Computed values

Sr2AlNbO6 (space group P4/mmm) was studied in GGA-PBEsol (remark: doubtful), where its hole effective mass (harmonic mean over directions) equals 1.239 m0.
GeSi$_{2}$N$_{4}$ (space group #6) (-2.25% biaxial strain in the (010) plane) was studied in GFN1-xTB (tight binding), where its hole effective mass (harmonic mean over directions) equals 1.892 m0, its strain energy equals 13.79 meV/atom and its average of the two in-plane principal stresses (tension taken as positive) equals -8.491 GPa.
Within PBE+D3(BJ), rock salt ZnO (space group #225) is found to have an atomic volume of 9.9 A^3/atom. When ZnO (P63mc) is measured, the volume is 11.90 Å³/atom (298 K, diffraction).
Sr$_{2}$TiBiO$_{6}$ (space group #123) (on the lattice of Sr2TiNbO6) was studied in r²SCAN, where its calculated E$_{g}$ equals 0.00 eV.
Ba$_{2}$ZrSnO$_{6}$ (space group #225) was studied in MACE-MPA-0 (machine-learned potential), where its enthalpy of formation equals -2.88 eV atom⁻¹.
SnGeSiN$_{4}$ (space group #6) (-3.6% biaxial strain in the (100) plane) was studied in GGA-PBE, where its electron effective mass m* equals 0.33 m0.
LiNiGa (space group #189) was studied in PET-OMat-S (machine-learned potential), where its elastic tensor component C$_{44}$ equals 17.00 GPa, its VRH Poisson's ratio equals 0.329, its longitudinal sound speed in the polycrystalline material equals 4.670 km/s, its polycrystalline shear wave velocity equals 2.357 km/s and its Debye temperature from elastic constants equals 336.1 K.
Within GGA-PBE, LuIn2Ge (space group P4/mmm) is found to have an enthalpy of formation of -0.33 eV atom⁻¹.